When a (110)-oriented surface of chalcopyrite CdSnSb<sub>2</sub> is calculated with r²SCAN+rVV10, the ionization potential is 4.80 eV. We ran r2SCAN on tetragonal Co1 Fe1 Rh4 Sn4 Ti4 [P-42m] and found that its density is 8.41 g/cm³, its energy above competing phases is 24 meV/atom, its cohesive energy is 5.10 eV/atom and its states at Fermi level is 0.51 per eV per atom. When rhombohedral bismuth manganese trioxide [R3] is calculated with r²SCAN+U, the shear modulus is 51 GPa and the Young's modulus is 134 GPa. When tetragonal nickel tungsten oxide [I4<sub>1</sub>md] is calculated with r²SCAN+U (remark: the magnetic order is undecided), the largest atomic moment is 1.69 μB, the magnetisation is 0.36 T and the lead of parallel spins over the best other order is 0.4 meV per magnetic atom. Experiment gives NiWO4 (P2/c) an ordered moment of 2.25 μB (for Ni, by neutron diffraction, on a single crystal). We ran r²SCAN+U on monoclinic Cu1 La1 O3 [C2/m] and found that its shear modulus is 50 GPa and its Young's modulus is 133 GPa. We ran r2SCAN on the (113) surface of VCoRuSi [P4/nmm] and found that its surface energy is 2.57 J/m2. We ran r2SCAN on ZrTiCr2Ge2 [P21/m] and found that its magnetic moment is 0.00 μB/atom. When HfWRu [Pmma] is calculated with r2SCAN, the density is 15.53 g/cm³, the energy above competing phases is 104 meV/atom, the cohesive energy is 7.35 eV/atom and the states at Fermi level is 0.21 per eV per atom. When YGaMoO6 [P21/c] is calculated with r2SCAN, the volume is 12.4 Å³/atom. When W2Mo2Mn [C2/m] is calculated with r2SCAN, the magnetic moment is 0.00 μB/atom. We ran HSE06 on cubic B6 La4 O15 [I-43d] and found that its theoretical least direct gap is 6.22 eV, its density is 4.64 g/cm³ and its energy above competing phases is 183 meV/atom. When trigonal Fe10 Ni6 O21 [P-3] is calculated with r²SCAN+U, the bulk modulus is 200 GPa.